First-principles data

Task: estimate the hybrid DFT (HSE06) result for RbO2Cl (Cmcm).
Answer: computed direct gap E_g,dir 4.792 eV

Task: estimate the Stillinger-Weber (force field) result for Cd3Hg2Se5 (R3m) (+1% biaxial strain in the (10-10) plane, other dimensions held).
Answer: strain energy E_s 2.119 meV/atom and mean biaxial stress (tension positive) 1.197 GPa

Task: estimate the hybrid DFT (HSE06) result for LiCuGa2SeS3 (Cm).
Answer: average nearest-neighbor distance around Se (CN = 4) 2.439 Å and average nearest-neighbor distance around S (CN = 4) 2.328 Å

Q: What does PET-OMat-S+D3(BJ) (machine-learned potential) give for 4H-SnS2 (P6_3mc) (shear strain of +0.75% between the [1-100] and [11-20] directions)?
A: The lowest q = 0 optical phonon frequency ν_opt (minus sign if imaginary) is 27.37 cm⁻¹.

Q: What does DFT-LDA give for SnPbGe3Si3 (Pm)?
A: The D(E) averaged from about 0.4 eV below to about 0.4 eV above E_F is 0.092 states/eV per atom and the mixing energy relative to Sn2Ge3Si3 and Pb2Ge3Si3 in the Pm structure is -0.895 meV/atom.

Task: estimate the DFT (r2SCAN) result for Hf3ZrB4 (Cm).
Answer: D(E) averaged from about 0.4 eV below to about 0.4 eV above E_F 0.507 states/eV per atom, largest normal-mode wavenumber at the simulation cell's Brillouin-zone center 605.4 cm⁻¹ and mixing energy relative to HfB and ZrB in the Cmcm structure 3.003 meV/atom

Q: What does TM give for Nb5In (P4/mmm) (+1.2% biaxial strain parallel to (001))?
A: The atomic volume is 18.6 A^3/atom.

Q: What does hybrid DFT (HSE06) give for Ag2GaAlO4 (P-6m2)?
A: The computed direct gap E_g,dir is 3.637 eV.

Task: estimate the LDA (VWN) result for V2Pt3Ir3 (P-6m2).
Answer: D(E) averaged from about 0.2 eV below to about 0.2 eV above E_F 0.817 states/eV per atom

Q: What does DFT (r2SCAN) give for rock salt NbC (+0.75% [111] uniaxial strain)?
A: The lowest q = 0 optical phonon frequency ν_opt (minus sign if imaginary) is 505.7 cm⁻¹.

Task: estimate the SOGGA11 result for Ga2PSb (C2/m).
Answer: D(E) averaged from about 0.2 eV below to about 0.2 eV above E_F 0.418 states/eV per atom and average electron speed at the Fermi level 9.359 10⁵ m/s

Q: What does DFT (PBEsol) give for Mg2NiAg (P4/mmm)?
A: The single-crystal elastic constant C13 is 75.60 GPa, the single-crystal elastic constant C33 is 92.04 GPa, the single-crystal elastic constant C44 is 64.69 GPa, the direction-averaged Drude plasma frequency is 6.899 eV, the free-carrier plasma energy in the ab plane is 6.791 eV and the free-carrier plasma energy in the c direction is 7.109 eV.

Q: What does DFT (r2SCAN) give for Ti6O (P-31m) (+1% biaxial strain parallel to (11-20))?
A: The D(E) averaged from about 0.2 eV below to about 0.2 eV above E_F is 0.718 states/eV per atom, the strain energy E_s is 2.399 meV/atom and the mean biaxial stress (tension positive) is 2.362 GPa.

Task: estimate the vdW-DF2 result for wurtzite InAs (P63mc) (-0.8% uniaxial strain along [0001]).
Answer: atomic volume 32.3 A^3/atom
Experimentally, unstrained InAs (F-43m) has a volume of 27.79 Å³/atom (diffraction).

Task: estimate the DFT (PBEsol) result for Ga5PAs3Sb (R3m).
Answer: lowest q = 0 optical phonon frequency ν_opt (minus sign if imaginary) 37.65 cm⁻¹

Task: estimate the DFT-LDA result for Pt5IrSi3 (Amm2) (remark: doubtful: it includes the strain energy of another functional's geometry).
Answer: E_f -0.60 eV atom⁻¹

Task: estimate the SevenNet-0 (machine-learned potential) result for spinel ZnIn2O4.
Answer: atomic volume 13.3 A^3/atom

Task: estimate the vdW-DF3-opt2 result for CrF6 (R-3) (remark: without LO-TO splitting).
Answer: highest optical phonon frequency at Γ 702 cm⁻¹

Task: estimate the hybrid DFT (HSE06) result for Ti3Zn2Al (Cmmm).
Answer: D(E) averaged from about 0.2 eV below to about 0.2 eV above E_F 0.685 states/eV per atom

Q: What does HSEsol give for Mg3ZnO4 (C2/m) (P = 6 GPa)?
A: The computed band gap E_g is 5.31 eV.

Q: What does DFT (r2SCAN) give for Ga2At3 (I4_1/amd) (-1.5% biaxial strain parallel to (110))?
A: The out-of-plane strain normal to (110) is 1.454 %.

Task: estimate the DFT (r2SCAN) result for KGaGeSe3S (P1).
Answer: mass density 3.697 g/cm^3, mean nearest-neighbour distance 2.426 Å, a 6.405 Å, b 6.473 Å, lattice parameter c 6.521 Å and average nearest-neighbor distance around S (CN = 2) 2.267 Å

Q: What does DFT (r2SCAN) give for D03 Mn3Ga (Fm-3m) (remark: not the ground state; doubtful)?
A: The lowest q = 0 optical phonon frequency ν_opt (minus sign if imaginary) is 200.0 cm⁻¹.

Q: What does DFT (r2SCAN) give for BaPtCd3 (I4mm)?
A: The lowest q = 0 optical phonon frequency ν_opt (minus sign if imaginary) is 53.67 cm⁻¹.